DFT results

Fe-Pt-Pd-Ni compound FePtPdNi (space group P2/m), +1.5% [100] uniaxial strain by DFT-PBEsol => longest distance from Ni to its first shell of neighbours 2.679 Å, mean transverse strain -0.429 %
Cd2SeTe (space group R3m), in the unit cell of Hg2SeTe by DFT-r2SCAN (remark: without LO-TO splitting) => highest zone-center phonon 169 cm⁻¹
indium aluminum oxide (InAl3O6) (space group R3) by WC (remark: doubtful: it includes the strain energy of another functional's geometry) => formation energy -2.67 eV per atom
MoReS3Se (space group P3m1), -3% [1-100] uniaxial strain by PBE+D3(BJ) => density of states within about 0.2 eV of the Fermi level 0.351 states/eV per atom, energy relative to the unstrained cell 9.504 meV/atom, uniaxial stress, positive in tension -5.960 GPa
wurtzite SiGe (space group P6_3mc) by SCAN => energy relative to the Imm2 structure 25.23 meV/atom
tantalum molybdenum telluride (TaMoTe4) (space group P2/m) by r²SCAN+rVV10 => mean distance from the Mo site to its 6 nearest neighbours 2.748 Å
titanium niobium nitride (Ti2NbN3) (space group C2/m), C2/m ordering, 44% unlike pairs by DFT (LDA) => density 6.696 g/cm³, mean distance to the nearest neighbour 2.099 Å, lattice constant a 15.55 Å, lattice constant b 2.993 Å, lattice constant c 5.210 Å, β of the conventional cell 109.4 °
BaMnPbAs (space group Imm2) by MACE-MPA-0 (machine-learned potential) (remark: without LO-TO splitting) => highest zone-center phonon 189 cm⁻¹
KScSn2O6 (space group P4/mmm) by DFT-PBEsol => formation energy -1.94 eV per atom
Al4N3P (space group Pm) by DFT (LDA) => electron effective mass 0.25 electron masses
iron oxide (Fe3O4) (space group F-43m) by HSEsol => computed band gap 0.00 eV
sodium silver chloride (NaAgCl2) (space group P4/mmm) by DFT (LDA) => computed band gap 1.03 eV
HfRu3Nb2N6 (space group P3m1) by MACE-MPA-0 (machine-learned potential) (remark: doubtful: it relaxed to a cell whose proportions differ from the given one's by over 8%) => lowest optical phonon at the zone centre (negative if imaginary) -87.36 cm⁻¹
Hg2Zn2S3Se (space group P3m1) by PET-OMat-S (machine-learned potential) => lowest optical phonon at the zone centre (negative if imaginary) 24.95 cm⁻¹
AsS (space group P6_3mc) by r²SCAN+D3(BJ) => volume 24.3 Å³ per atom; vs experiment: AsS (P21/c): volume 24.90 Å³/atom (293 K, diffraction)
cobalt tantalum oxide (Co2TaO4) (space group Imma) by PET-OMat-S (machine-learned potential) => shear modulus (Hill average) 55.60 GPa, Young's modulus (Hill average) 147.7 GPa, Poisson's ratio (Hill average) 0.328, longitudinal speed of sound in a polycrystal 5.419 km/s, transverse speed of sound in a polycrystal 2.739 km/s, elastic Debye temperature 403.7 K
Ca-Pb compound Ca3Pb (space group Pm-3m) by DFT-PBEsol => volume 31.1 Å³ per atom
iron nickel boride (FeNi3B3) (space group Cc) by DFT-PBE => volume 8.5 Å³ per atom
cesium manganese sulfide (Cs2MnS2) (space group Ibam) by revPBE => computed band gap 1.51 eV
calcium sulfide (CaS) (space group P6_3/mmc) by DFT (LDA) (remark: doubtful: it includes the strain energy of another functional's geometry) => energy relative to the rocksalt structure 171.9 meV/atom
Ga4Al3As6Sb (space group I-4m2) by DFT-r2SCAN => computed smallest direct gap 1.163 eV
Ga3AlP3Sb (space group P3m1), biaxially strained by +1.5% in the (10-10) plane by PET-OMAD-S+D3(BJ) (machine-learned potential) => energy relative to the unstrained cell 4.163 meV/atom, mean in-plane stress, positive in tension 2.049 GPa
Laves phase CsBi2 by AM05+SOC (remark: doubtful: the k-mesh, or the interpolation on it, may be too coarse) => density of states within about 0.2 eV of the Fermi level 0.548 states/eV per atom
Si2CO6 (space group C2), +2.4% [010] uniaxial strain, lateral dimensions fixed by MACE-MPA-0 (machine-learned potential) => energy relative to the unstrained cell 3.278 meV/atom, uniaxial stress, positive in tension 4.041 GPa